| Crystal | Symmetry | Case | Theory | Calculated band gap [eV] | experimental value |
|---|---|---|---|---|---|
| chalcopyrite-type P2SiZn | - | - | HSE | 2.01 | band gap 2.1 eV (chalcopyrite, earlier experiments on single crystals) |
| Al2GaNiRh2Ti3 | No. 38 | - | HSE12s | 0.00 | - |
| AgCd2AlTe4 | I-42m | - | r2SCAN+D3(BJ)-ATM | 1.44 | - |
| Ag3LiPd2Y6 | No. 107 | - | HISS | 0.00 | - |
| NiSiTa | No. 216 | -1% (001) biaxial strain | DFT-LDA | 0.00 | - |
| YAuAgAl | F-43m | on the lattice of YAuAgIn | optB86b-vdW | 0.00 | - |
| CaHfSb | P4/nmm | - | r²SCAN | 0.00 | - |
| CsCl-type AlIr | - | +1.5% (110) biaxial strain | HSE | 0.00 | - |
| BSe | No. 160 | in the unit cell of BS | SCAN+rVV10 | 1.67 | - |
| AlFe6GaSi4 | No. 139 | - | HISS | 0.00 | - |
| BeZnS2 | R3m | - | DD-RSH-CAM | 4.42 | - |
| KAgZn3S2O2 | Cm | - | HSE | 2.09 | - |
| C2NNbW2 | No. 38 | - | HISS | 0.00 | - |
| Ge2HfTa2Ti | No. 107 | - | HSEsol+SOC | 0.00 | - |
| antiperovskite Mg3NSb | - | at 6 gigapascals | HSE | 1.53 | Mg3NSb (Pm-3m): smallest direct gap 1.3 eV (film, 295 K, optical absorption onset) |
| BrCs3O4S | No. 215 | - | HSE | 4.87 | - |
| ZnSnAs2 | P-4m2 | on the lattice of ZnSnP2 | HSEsol | 0.84 | unstrained ZnSnAs2 (sphalerite): band gap 0.7 eV (298 K, approximate, high-temperature form) |
| Cu2MgSe3SiTe | No. 8 | - | r2SCAN+D3(BJ) | 1.12 | - |
| BaCu2F2S2Sr | No. 99 | +3.6% shear deformation between [110] and [001] | HSE | 2.90 | - |
| Co2NiGe2 | R3m | +1.6% uniaxial strain along [11-20], other dimensions held | HSE | 0.00 | - |
| CNaO3 | No. 167 | - | r²SCAN | 0.00 | - |
| MgScTi | No. 107 | - | HSE | 0.00 | - |
| CaO2 | No. 15 | - | DD-RSH-CAM | 7.93 | - |
| Ga3InSTe3 | No. 156 | (0001) in-plane biaxial strain of +2%, no out-of-plane cell relaxation | rVV10 | 0.15 | - |